DFT results

[PBE+D3(BJ)] NiPS3 in C2/m, +3% uniaxial strain along [100] (remark: not the ground state): electronic density of states near the Fermi level (within about 0.2 eV) = 0.289 states/eV per atom, spin polarization ratio near the Fermi energy = -4.14 %, highest spin magnetic moment among all atomic sites = 1.187 μB, strain energy = 6.134 meV/atom, σ_uniaxial (tensile > 0) = 3.718 GPa [measured: unstrained NiPS3 (C2/m): ordered moment = 1.05 μB (for Ni, by neutron diffraction)]
[r²SCAN] trigonal TaSiC₂ in P3m1: electronic density of states near the Fermi level (within about 0.2 eV) = 0.187 states/eV per atom
[PBEsol] tetragonal Ag₂MnSnS₄ in I4̄2m (remark: doubtful): electronic density of states near the Fermi level (within about 0.2 eV) = 0.099 states/eV per atom, spin polarization ratio near the Fermi energy = 22.83 %
[PBEsol] orthorhombic Mn₂Cu₂GeSb in Pmm2, -1% biaxial strain parallel to (100): electronic density of states near the Fermi level (within about 0.2 eV) = 0.619 states/eV per atom, spin polarization ratio near the Fermi energy = -3.85 %, highest spin magnetic moment among all atomic sites = 2.980 μB, strain energy = 1.860 meV/atom, average in-plane stress (tensile positive) = -1.878 GPa
[PBEsol] trigonal GeSi₃C₃Sn in P3m1, at p = 6 GPa: electronic density of states near the Fermi level (within about 0.2 eV) = 0.178 states/eV per atom
[PBEsol] trigonal TiMoC in P3m1: electronic density of states near the Fermi level (within about 0.2 eV) = 0.639 states/eV per atom, avg. Fermi velocity v_F = 2.066 10⁵ m/s
[PBEsol] Nb3Au in Pm-3n, on the lattice of Nb3Rh: electronic density of states near the Fermi level (within about 0.2 eV) = 1.306 states/eV per atom
[r²SCAN] trigonal GeSiCSn in P3m1, under uniaxial strain of -2.4% in the [112̄0] direction: electronic density of states near the Fermi level (within about 0.2 eV) = 0.050 states/eV per atom
[PBEsol] Os2InZn4Ga in R-3m: electronic density of states near the Fermi level (within about 0.2 eV) = 0.523 states/eV per atom
[PBEsol] NaCl-type CeO, -0.5% biaxial strain parallel to (111) (remark: doubtful): electronic density of states near the Fermi level (within about 0.2 eV) = 1.238 states/eV per atom
[LDA] CsGaOSe in Pmm2: electronic density of states near the Fermi level (within about 0.2 eV) = 0.250 states/eV per atom, avg. Fermi velocity v_F = 3.476 10⁵ m/s
[LDA] orthorhombic ZrTiSi₂ in Pmmm, at p = 2 GPa (remark: doubtful: the k-mesh, or the interpolation on it, may be too coarse): electronic density of states near the Fermi level (within about 0.2 eV) = 0.496 states/eV per atom, avg. Fermi velocity v_F = 4.815 10⁵ m/s
[PBEsol] tetragonal W₆RhPt in P4/mmm, under biaxial strain of +2% in the (001) plane, other dimensions fixed: electronic density of states near the Fermi level (within about 0.2 eV) = 0.931 states/eV per atom, strain energy = 23.75 meV/atom, average in-plane stress (tensile positive) = 12.11 GPa
[PBEsol] tetragonal RuIr in P4/mmm, +2.25% biaxial strain parallel to (001): electronic density of states near the Fermi level (within about 0.2 eV) = 0.955 states/eV per atom, avg. Fermi velocity v_F = 6.644 10⁵ m/s, strain energy = 26.63 meV/atom, average in-plane stress (tensile positive) = 13.60 GPa
[LDA] Heusler FeCo₂Ge in Fm3̄m, at p = 5 GPa (remark: doubtful): electronic density of states near the Fermi level (within about 0.2 eV) = 0.968 states/eV per atom, spin polarization ratio near the Fermi energy = -57.37 %
[vdW-DF-cx] Ru2Ni in P-3m1: electronic density of states near the Fermi level (within about 0.2 eV) = 1.432 states/eV per atom, avg. Fermi velocity v_F = 3.590 10⁵ m/s
[LAK] orthorhombic HfTiSi₄ in Amm2: electronic density of states near the Fermi level (within about 0.2 eV) = 0.204 states/eV per atom
[PBE] trigonal PbSnBi₂ in P3m1, +1.5% biaxial strain parallel to (0001): electronic density of states near the Fermi level (within about 0.2 eV) = 0.292 states/eV per atom, strain energy = 1.335 meV/atom, average in-plane stress (tensile positive) = 0.419 GPa
[PBEsol] Cu2CdSnO4 in P-3m1, +0.75% biaxial strain in the (0001) plane (remark: doubtful: the average over energy may be far from the value at the Fermi level itself, and can even change the other way): electronic density of states near the Fermi level (within about 0.2 eV) = 0.435 states/eV per atom
[optB88-vdW] C54-TiSi₂, +1.5% [100] uniaxial strain, lateral dimensions fixed: electronic density of states near the Fermi level (within about 0.2 eV) = 0.372 states/eV per atom, strain energy = 2.522 meV/atom, σ_uniaxial (tensile > 0) = 3.796 GPa
[PBEsol+U] trigonal EuSiN₂ in P3m1 (remark: doubtful): electronic density of states near the Fermi level (within about 0.2 eV) = 0.063 states/eV per atom, spin polarization ratio near the Fermi energy = 76.72 %
[LDA] trigonal Pd₂Cu₂InSnBi₂ in P3m1, +1.12% shear deformation between [11̄00] and [0001]: electronic density of states near the Fermi level (within about 0.2 eV) = 0.347 states/eV per atom, strain energy = 0.424 meV/atom, τ = 0.606 GPa
[r2SCAN+rVV10] trigonal ZrSnSe₃Te in P3m1: electronic density of states near the Fermi level (within about 0.2 eV) = 0.113 states/eV per atom
[rev-vdW-DF2] hexagonal WAsBr in P6̄m2: electronic density of states near the Fermi level (within about 0.2 eV) = 0.762 states/eV per atom
[vdW-DF-C09] FeB-type TiSi in Pnma, +1.6% uniaxial strain along [001]: electronic density of states near the Fermi level (within about 0.2 eV) = 0.311 states/eV per atom
[rSCAN] SnSiGe2 in P3m1, +2% biaxial strain in the (0001) plane, other dimensions held: electronic density of states near the Fermi level (within about 0.2 eV) = 0.048 states/eV per atom
[PBE] CuInTe2 in R3m: electronic density of states near the Fermi level (within about 0.2 eV) = 0.124 states/eV per atom
[optB88-vdW] rock-salt TaC in Fm-3m: electronic density of states near the Fermi level (within about 0.2 eV) = 0.321 states/eV per atom, avg. Fermi velocity v_F = 9.472 10⁵ m/s
[WC+SOC] monoclinic Ru₂CuAl₆ in C2/m, +3% shear deformation between [010] and [100]: electronic density of states near the Fermi level (within about 0.2 eV) = 0.209 states/eV per atom
[PBE+D3] rhombohedral AuAlI₄ in R3̄m, at p = 2 GPa: electronic density of states near the Fermi level (within about 0.2 eV) = 0.782 states/eV per atom
[LDA] RuRhCo6 in Pmm2, +5.4% shear strain between [010] and [001]: electronic density of states near the Fermi level (within about 0.2 eV) = 1.155 states/eV per atom, spin polarization ratio near the Fermi energy = -9.77 %, highest spin magnetic moment among all atomic sites = 1.688 μB
[PBEsol] SnGeSi3 in R3m, -1% biaxial strain in the (0001) plane: electronic density of states near the Fermi level (within about 0.2 eV) = 0.090 states/eV per atom, strain energy = 2.437 meV/atom, average in-plane stress (tensile positive) = -1.587 GPa